First-principles data

CdZnGeSe4 (I-4, No. 82), +2.4% strain applied along the [100] axis by DD-RSH-CAM => calculated band gap 2.1 eV
Ga2AlPSb2 (Imm2, No. 44), in the Ga2AlPAs2 lattice by GW (G0W0@r²SCAN) => calculated band gap 1.1 eV
SrMg2Sb2 (P-3m1, No. 164) by B3LYP => calculated band gap 2.1 eV
ordered Mg0.25Hg0.25Zn0.5Se (R3m, No. 160), in the MgHgZn2S4 lattice by DFT-HSE06 => calculated band gap 1.7 eV
Ga2Te5 (I4/m, No. 87), under biaxial strain of -1.2% in the (001) plane by DFT-PBEsol => calculated band gap 0.6 eV; vs measured: Ga2Te5 (I4/m): smallest direct gap = 1.36 eV (film, optical absorption corrected for scattering)
ordered Mg0.2Zn0.8S0.6Te0.4 (Imm2, No. 44), +2% [100] uniaxial strain, lateral dimensions fixed by BLYP => calculated band gap 1.1 eV
2H-WS2 (P63/mmc), +3.38% shear strain between [11-20] and [0001] by HSE06+D3 => calculated band gap 1.7 eV; vs measured: unstrained WS2 (P63/mmc): band gap = 1.32 eV (indirect, bulk)
cadmoselite (CdSe), under biaxial strain of +1% in the (10-10) plane by DFT-r2SCAN => calculated band gap 1.0 eV; vs measured: unstrained CdSe (hexagonal, P63mc): band gap = 1.75 eV
ordered Mg0.5Cd0.5Pd (Fm-3m, No. 225) by MVS => calculated band gap 0.0 eV
ordered PbSe0.5S0.25Te0.25 (Cm, No. 8), +2% [001] uniaxial strain, lateral dimensions fixed by r²SCAN+SOC => calculated band gap 0.4 eV
ordered In0.6Al0.4As (R3m, No. 160), +1.5% strain applied along the [0001] axis by r²SCAN50 => calculated band gap 3.3 eV
In3AlGa2P5Bi (Cm, No. 8) by DFT-HSE06 => calculated band gap 0.6 eV
Hf6NiSb2 (P-62m, No. 189), in the Hf6NiGa2 lattice by optB86b-vdW => calculated band gap 0.0 eV
Ba5P4 (Cmce, No. 64), +3% biaxial strain parallel to (001), zero out-of-plane strain by AM05 => calculated band gap 1.0 eV
Sb2S3 (P21/m, No. 11) by DFT-PBEsol => calculated band gap 0.5 eV; vs measured: Sb2S3 (orthorhombic): band gap = 1.7 eV (0 K, approximate)
InGa3Al2P6 (Pmm2, No. 25) by HSE12 => calculated band gap 2.3 eV
Pt2SSe (P-4m2), -3% uniaxial strain along [110], other dimensions held by DFT-HSE06 => calculated band gap 1.5 eV
GeSe (R-3m, No. 166), applied [1-100]–[11-20] shear of +3.6% by rVV10 => calculated band gap 0.0 eV; vs measured: unstrained GeSe (orthorhombic, Pnma): band gap = 1.16 eV
CoNbO3 (R-3, No. 148) by BLYP (remark: not the ground state; doubtful: the gap is so narrow that the bands may be crossed or inverted) => calculated band gap 0.1 eV
CaCu2Sn2 (C2/m) by HSEsol+SOC => calculated band gap 0.0 eV
Rb3YI6 (R-3, No. 148) by DFT-HSE06 => calculated band gap 4.6 eV
SnPb3F4Br4 (Cm, No. 8) by evGW0@r²SCAN => calculated band gap 3.9 eV
anatase (TiO2) by DFT-HSE06 => calculated band gap 3.7 eV; vs measured: band gap = 3.23 eV (anatase)
Na5AuO2Te (P4/mmm, No. 123) by HSEsol => calculated band gap 2.3 eV